| Compound | Symmetry | experimental value | Functional | Volume [Å³ per atom] |
|---|---|---|---|---|
| Pr3TiSb5 | P63/mcm | volume = 26.33 Å³/atom (295 K, diffraction) | r2SCAN+rVV10 | 27.0 |
| Sc8Ni2Rh | C2/m | - | DFT-r2SCAN | 19.7 |